Simulation summary

Compound	Symmetry	Functional	Bulk modulus [GPa]	measured
cesium tetraperoxotantalate (Cs3Ta(O2)4)	I-42m	r2SCAN	31	-
FeSi-type cobalt monosilicide	-	r2SCAN+rVV10	251	bulk modulus 207 GPa
BaBi4O9	P2/c	r2SCAN	78	-
MgAl2O4 spinel	Fd-3m	LDA	203	bulk modulus 195 GPa (spinel, 298 K)
MgTa3Os4	I4/mmm	r2SCAN	278	-
ordered W0.5Mo0.5	Cmmm	PBEsol	302	-
La4Bi2Te	I4/mmm	r2SCAN+rVV10	54	-
ZrNiSi2	Pbam	r2SCAN	164	-
IrIn3	Pnma	r2SCAN	107	-
NaCaLuF6	Imm2	r2SCAN	81	-
Ti3InC2 MAX phase	-	PBEsol	163	-
In7WSe20	P1	r2SCAN+rVV10	18	-
NbNi2Se3	P21/m	r2SCAN+rVV10	44	-
Ta4GaB	Cmcm	r2SCAN	217	-
Pd48AlP15	Cm	r2SCAN	156	-
Sr2Pt4SbAs2	I-4m2	r2SCAN	102	-
Sc2Cu3Si	P63/mmc	r2SCAN	125	-
Rb2Hg3Br8	Cm	r2SCAN+rVV10	11	-
CdAlSbS	Pca21	r2SCAN+rVV10	56	-
Sc2TiPt3	Immm	PBEsol	158	-
TiFePt2	P4/mmm	r2SCAN	210	-
Ba4Fe4O11	P1	r2SCAN	102	-
Al2GeS	I-42d	r2SCAN	69	-
Tl6SnBr8	R-3	r2SCAN+rVV10	21	-
TiFeGe2	Pbam	r2SCAN	134	-
Gd8Lu7ScO24	P-1	r2SCAN	162	-
Sr2CuFeO6	P4/mmm	r2SCAN	158	-
ZrGe2O6	P42/mnm	r2SCAN+rVV10	238	-
LaNi2Ga3	P6/mmm	r2SCAN	115	-
LiLa16Cu15Sb32	I-42m	r2SCAN+rVV10	72	-
TiW7	P4/mmm	r2SCAN+rVV10	297	-
epsilon-Ag3Sn	Pmmn	r2SCAN+rVV10	97	-